{"compound": "CdBeSe2", "space_group": "Cm", "method": "PET-OMAD-S (machine-learned potential)", "atomic volume [Å³/atom]": 21.8}
{"compound": "CuGaI₄", "space_group": "I-4", "system": "at 1.5 GPa", "method": "HSE06", "lattice parameter a [Å]": 6.032, "c-axis length [Å]": 11.43, "crystallographic density Dx [g cm⁻³]": 5.120, "mean NN distance [Å]": 2.568, "shortest Ga nearest-neighbour distance [Å]": 2.561, "longest Ga–neighbour distance in the first coordination sphere [Å]": 2.561, "expt.": "CuGaI4 (I-4) at ambient pressure: a = 6.123, c = 11.497 Å (diffraction)"}
{"compound": "Li₃CaRu₂Ga₆", "space_group": "R3m", "method": "HSE06", "calculated band-gap energy [eV]": 0.00}
{"compound": "CsRbSnBrCl₃I₂", "space_group": "C2", "method": "GW (G0W0@HSE06)", "calculated band-gap energy [eV]": 4.04}
{"compound": "TiTaCSe₂", "space_group": "P3m1", "method": "HSE06+D3(BJ)", "near-Fermi-level density of states (DOS, window half-width ≈ 0.2 eV) [states/eV per atom]": 0.268, "GH [GPa]": 62.92, "isotropic Young's modulus in the Voigt–Reuss–Hill (VRH) scheme [GPa]": 154.2, "stiffness matrix element C11 [GPa]": 288.0, "stiffness matrix element C12 [GPa]": 63.74, "stiffness matrix element C13 [GPa]": 23.73}
{"compound": "Mg₃GeSe₄", "space_group": "I-42m", "method": "r²SCAN", "remark": "without LO-TO splitting", "highest phonon wavenumber at q = 0 (without LO–TO splitting) [1/cm]": 286}
{"compound": "ordered Mg₀.₂₅Cd₀.₅Zn₀.₂₅Te", "space_group": "P-42m", "method": "LDA", "electron effective mass [m₀]": 0.08}
{"compound": "Sn2GeSi5", "space_group": "P3m1", "method": "PET-OMat-S (machine-learned potential)", "bulk elastic modulus [GPa]": 64}
{"compound": "Ca₂PdAuP₂", "space_group": "Amm2", "method": "HSE06", "atomic volume [Å³/atom]": 20.5}
{"compound": "SrAg5", "space_group": "P6/mmm", "system": "+1.5% biaxial strain in the (11-20) plane", "method": "r²SCAN", "minimum optical phonon frequency ω_min at the Γ point (imaginary modes negative) [1/cm]": 45.61}
{"compound": "Ca₆Se₃O₂", "space_group": "C2/m", "method": "HSE06", "mean bond length between the O site and its 6 nearest neighbours [Å]": 2.575}
{"compound": "Ba3TiSe5", "space_group": "I4/mcm", "method": "PBEsol", "bulk elastic modulus [GPa]": 38}